Computed values

We ran SevenNet-l3i5 (machine-learned potential) on Au replacing Ni in Ni2 Pd1 [I4/mmm] (1 out of 18) and found that its substitution energy is 0.21 eV.
We ran PBE0@PBE on Al1 Ga2 N1 P2 [Cm] and found that its calculated band gap is 1.78 eV.
We ran SevenNet-l3i5 (machine-learned potential) on In substituting for Ge in Pt2GeSi [Pmc21] (1 in 8) and found that its substitution energy is 0.21 eV.
When the (010) face of aluminum hydride [Pnnm] (11.0 Å thick layer) is calculated with HSE06@PBE, the ionization potential is 6.96 eV.
When Ge4 N8 Si1 Sn1 [Pm] is calculated with MS2 (remark: doubtful: it includes the strain energy of another functional's geometry), the energy of mixing from Ge2SiN4 and Ge2SnN4 in the Pm structure is 32.52 meV/atom.
When the (112̄0) face of Al1 As1 In1 P1 [R3m] (4.1 Å thick layer) is calculated with LDA, the surface energy is 0.70 J/m2.
When yttrium oxyselenide [P3̄m1] is calculated with PBE, the lattice constant a is 3.845 Å, the lattice constant c is 6.835 Å, the density is 5.480 g/cm³, the mean distance to the nearest neighbour is 2.426 Å and the shortest distance between two atoms is 2.287 Å.
We ran PBEsol on O4 Se1 Te1 Y4 [Cmmm] (remark: doubtful: the cell and its end members may not have kept one structure) and found that its energy of mixing from Y2O2Te and Y2O2Se in the I4/mmm structure is 5.821 meV/atom.
When Co1 Fe2 Ni4 Pd1 [Pmmm] is calculated with PBEsol, the lattice constant a is 3.526 Å, the lattice constant b is 3.605 Å and the lattice constant c is 7.052 Å.
When nickel is calculated with PBE, the density of states within about 0.4 eV of the Fermi level is 1.550 states/eV per atom, the spin polarisation near the Fermi level is -68.34 %, the largest spin moment on one atom is 0.648 μB, the Drude plasma energy (mean over directions) is 6.957 eV and the resistivity times mean free path, ρλ (mean over directions) is 4.171 10⁻¹⁶ Ω m². Measurements on it find an ordered moment of 0.6 μB (for Ni, reduced to saturation at 0 K) and a plasma energy of 4.9 eV. Measurements on Ni (Fm-3m) find a product of resistivity and mean free path of 18.3 10⁻¹⁶ Ω m² (film, 295 K, by Fuchs' model, Fuchs-Sondheimer fit of resistivity against thickness).
We ran PBE on Al1 Mg1 [P2/m] and found that its density of states within about 0.2 eV of the Fermi level is 0.447 states/eV per atom.
When the (100) surface of ZrTiPt2Si2 [Pmn21] (7.7 Å film) is calculated with r2SCAN, the work function is 4.50 eV.